crystal & symmetry & functional & result & experiment \\
\hline
double perovskite Ba2ScTaO6 & - & r²SCAN & electron band mass 0.66 m₀ & - \\
RbBCl4 & I4_1/a, tetragonal & LDA & absorption length at 30.4 nm (TDDFT) 105.0 nm; absorption length at 58.4 nm (TDDFT) 9.9 nm; TDDFT reflectance at 30.4 nm 0.43 %; TDDFT reflectance at 58.4 nm 9.5 %; α⁻¹(30.4 nm)/α⁻¹(58.4 nm) 10.6 & - \\
TiNiB & Cmcm, orthorhombic & r2SCAN, from the Fermi surface & ⟨ωp⟩ 4.35 eV & - \\
CaMg2F6 & P-31m, trigonal & r²SCAN & K0 82 GPa & - \\
AlOBr (aluminum oxybromide) & Pmmn, orthorhombic & derived from G0W0 from r2SCAN & theoretical Eg (G0W0) 7.03 eV & - \\
CaMgCd & Imma, orthorhombic & r²SCAN & ρ 3.74 g cm⁻³; energy above the convex hull of competing phases 6 meV/atom; cohesive energy 1.89 eV atom⁻¹; DOS at EF 0.59 per eV per atom & - \\
La3Zn4I & R-3m, rhombohedral & r²SCAN & theoretical bandgap 0.00 eV & - \\
Cr2S3 (chromium sesquisulfide) & C2/m, monoclinic & r2SCAN+rVV10 & theoretical minimum direct energy gap 0.55 eV & Cr2S3 (R-3): band gap = 0.98 eV (powder, UV-Vis absorption) \\
Pd4AgInSi & P4/mmm, tetragonal & phonons alone in PBEsol, at 300 K & electron mean free path λ (300 K) 25.6 nm & - \\
MgHf4Se8 & R-3m, rhombohedral & r²SCAN & ρ 7.24 g cm⁻³; energy above the convex hull of competing phases 22 meV/atom; cohesive energy 5.13 eV atom⁻¹; DOS at EF 0.34 per eV per atom & - \\
SrPb3Te2I4 & P-3m1, trigonal & vdW-DF3-opt2 & net spin moment 0.00 μB/atom & - \\
GaPSeS3 & P2_1/c, monoclinic & r2SCAN+rVV10 & enthalpy of formation -0.47 eV atom⁻¹ & - \\
Ga(NH2)F2 & Amm2 & the Bethe-Salpeter equation (on r2SCAN's bands) & BSE binding energy of the lowest singlet exciton 0.922 eV; first bright exciton energy above S1 0.000 meV; total oscillator strength per unit volume of the lowest-energy bright exciton 3.58 per nm³; lowest bright exciton oscillator strength for optimally polarised light 10.7 per nm³; E(S1) − E(T1) 231.6 meV & - \\
Ti2SnO5 & Pmmn, orthorhombic & r²SCAN & enthalpy of formation -2.72 eV atom⁻¹ & - \\
Hg3Se2Cl2 & I2_13, cubic & HSE & theoretical minimum direct energy gap 2.96 eV & band gap = 3.2 eV (diffuse reflectance) \\
Nb2CN & R-3m, rhombohedral & r²SCAN & Allen-Dynes logarithmic average frequency ωln calculated with the r2SCAN functional 23.4 meV; intrinsic London penetration depth calculated with r²SCAN 39 nm; clean-limit coherence length (r2SCAN) 67 nm; superconducting gap variation over the Fermi surface (r2SCAN) 23 %; r2SCAN-calculated λ × mean-squared phonon energy 874 meV² & - \\
BaLaFeO4 & I4mm & r²SCAN & enthalpy of formation -2.80 eV atom⁻¹ & - \\
1H-CaAlSi & - & r²SCAN & intrinsic resistivity at 300 K 47.0 μΩ-cm & - \\
Y3Cl7 & P3m1, trigonal & r2SCAN+D4 & net spin moment 0.00 μB/atom & - \\
Ba2H2ICl & P4mm & r2SCAN+rVV10 & average volume per atom 26.6 A^3/atom & - \\
rock-salt LaSe & Fm-3m & r²SCAN & average volume per atom 28.5 A^3/atom & volume = 27.60 Å³/atom (diffraction) \\
Li3BiBrCl5 & P1 & GGA-PBEsol & average volume per atom 22.4 A^3/atom & - \\
LiPtH & P4/mmm & phonons alone in r2SCAN, at 300 K & r2SCAN electron mean free path at 300 K 31.9 nm & - \\
SrCaICl3 & P21 & r2SCAN+rVV10 & highest piezoelectric coupling k² for thickness-longitudinal vibration 26.6 %; maximum longitudinal piezoelectric strain coefficient 36.8 pC/N; highest longitudinal piezoelectric stress constant 1.20 C m⁻²; largest transverse piezoelectric stress coefficient e31,f of a film clamped in plane 0.48 C m⁻²; maximum longitudinal piezoelectric voltage coefficient 228.6 mV m/N; (e31,f²/ε)_max 2.4 GPa & - \\